Computed values

Crystal & Symmetry & Case & Method & Remark & Result & observed \\
\hline
tetragonal germanium(IV) sulfide & I-42d & - & LDA & - & mh* (harmonic average over directions) 0.488 m_0 & - \\
PdAuSn & I4/mmm & - & PBEsol & - & theoretical density 12.63 g/cm³; mean NN distance 2.748 Å; cell length a 4.092 Å; c-axis lattice parameter 13.26 Å; average distance from the Pd site to its 12 nearest neighbors 2.853 Å & - \\
CaCd2Sb2 & P-3m1 & - & PBEsol & - & formation enthalpy -0.45 eV atom⁻¹ & - \\
CaMoO4 & I41/amd & - & PBEsol & without LO-TO splitting & highest-frequency Γ mode without LO–TO splitting 926 cm⁻¹ & CaMoO4 (scheelite, I41/a): highest zone-centre phonon 880 cm⁻¹ (powder, Raman) \\
LaNi2P2 & I4/mmm & - & PBEsol & - & electrical resistivity at 300 K 23.1 micro-ohm cm & resistivity 152 μΩ cm (polycrystal, 300 K, four-probe ac) \\
AlB2-type scandium diboride & - & - & PBE & - & volume per atom 10.0 A^3/atom & volume 10.08 Å³/atom (diffraction) \\
PtCaO2 & R-3m & - & PBE & doubtful & mean Fermi velocity ⟨vF⟩ 1.832 10⁵ m/s & - \\
NaCl-type sodium iodide & - & P = 2 GPa & PBEsol & - & me* 0.25 m_0 & - \\